First-principles data

## ordered Sb$_2$Se$_{2.25}$S$_{0.75}$ [P-1, No. 2], antimony-site iron (Fe$_{\mathrm{Sb}}$)
the study of a defect (r2SCAN+rVV10, against HSE06's band edges) results
formation energy of the defect with the Fermi level at mid-gap, under growth conditions that favour it: 0.99 eV

## MgZr2Ga2 [P4/mbm], (201) surface
DFT (r2SCAN) results
work function: 4.23 eV

## In3AsS3 [R3m]
DFT (r2SCAN) results
formation energy: -0.63 eV atom⁻¹

## TaCoSi [Pnma, No. 62]
r2SCAN+rVV10 results
density: 11.45 g/cc
cohesive energy (E$_{coh}$): 6.74 eV atom⁻¹
electronic density of states at the Fermi level N(E$_F$): 0.215 per eV per atom

## NaLuTe$_2$ [R-3m, No. 166]
hybrid DFT (HSE06) results
calculated energy band gap: 1.89 eV

## Cd$_2$Ti$_3$O$_8$ [C2/m, No. 12]
DFT (r2SCAN) results
density: 5.28 g/cc
energy relative to the most stable decomposition products: 12 meV atom⁻¹
cohesive energy (E$_{coh}$): 5.69 eV atom⁻¹

## TlGaS(2-1-11) surface [P31m, No. 157]
RPBE results
remark: relaxed again to a volume 15% larger than its try's
DFT-RPBE CO adsorption energy: -0.01 eV

## BaTa$_2$O$_6$ [P4/m, No. 83]
hybrid DFT (HSE06) results
calculated min. direct gap: 4.39 eV
observed: BaTa2O6 (tetragonal, P4/mbm): band gap = 3.8 eV

## Ba$_3$Pd$_2$Zn$_7$ [I4/mmm, No. 139]
DFT (r2SCAN) results
density: 5.60 g/cc
energy relative to the most stable decomposition products: 124 meV atom⁻¹
cohesive energy (E$_{coh}$): 2.33 eV atom⁻¹
electronic density of states at the Fermi level N(E$_F$): 0.57 per eV per atom

## CeMoN$_2$ [Pnma, No. 62]
DFT (r2SCAN) results
average volume per atom: 12.6 Å³/atom

## Ti3Mo2Ge3 [P63/mcm]
DFT (r2SCAN) results
bulk modulus: 168 GPa

## PbYCuS$_3$ [Pnma, No. 62]
the study of doping limits (r2SCAN, against HSE06's band edges) results
n-type Fermi-level limit below E$_C$: 1.16 eV

## Mg16Zn16TeS31 [Imm2]
r2SCANh results
magnetization M: 0.00 Bohr magnetons per atom

## MgV$_2$O$_6$ [P-1, No. 2]
DFT (r2SCAN) results
shear modulus of elasticity: 54 GPa
modulus of elasticity in tension: 134 GPa

## fergusonite LuNbO$_4$ [C2/c, No. 15], lutetium-site tin (Sn$_{\mathrm{Lu}}$)
the study of a defect (r2SCAN, along one configuration coordinate) results
defect emission linewidth (FWHM) at T = 300 K: 0.58 eV
HR factor of the defect: 14.0

## beta-LaYbS$_3$
r2SCAN+rVV10 results
formation energy: -2.32 eV atom⁻¹

## Li$_2$Pb$_2$S$_3$(20-1) surface [C2/m, No. 12]
r2SCAN+rVV10 results
ionization energy: 4.20 eV

## Ba5Ir4VO18 [P1]
DFT (r2SCAN) results
shear modulus of elasticity: 19 GPa
modulus of elasticity in tension: 50 GPa

## 6R-TaS2 [R3m]
r2SCAN+rVV10 results
remark: the magnetic order is undecided
magnetization M: 0.08 Bohr magnetons per atom

## AlVO$_4$ [P-1, No. 2]
DFT (r2SCAN) results
shear modulus of elasticity: 60 GPa
modulus of elasticity in tension: 155 GPa

## Rb$_3$OCl [Pnma, No. 62]
r2SCAN+rVV10 results
elongation of the Wulff polyhedron: 1.14
degree of flatness of the equilibrium particle shape: 1.218
surface area fraction of the dominant form on the equilibrium crystal shape: 34 %
mean specific surface energy of the Wulff polyhedron: 0.28 J/m2
E$_{form}$ (5 nm NP): -1.532 eV atom⁻¹
sphericity (Wulff construction): 0.91

## BiCoO(AsO4) [P-1]
r2SCAN+U results
bulk modulus: 69 GPa

## VCr$_2$C$_2$ [Cmcm, No. 63]
DFT (PBEsol) results
average volume per atom: 8.9 Å³/atom
observed: volume = 9.27 Å³/atom (diffraction)

## Ni$_3$(AsO$_4$)$_2$ [Cmce, No. 64]
r2SCAN+U results
average volume per atom: 10.5 Å³/atom
observed: volume = 10.51 Å³/atom (diffraction)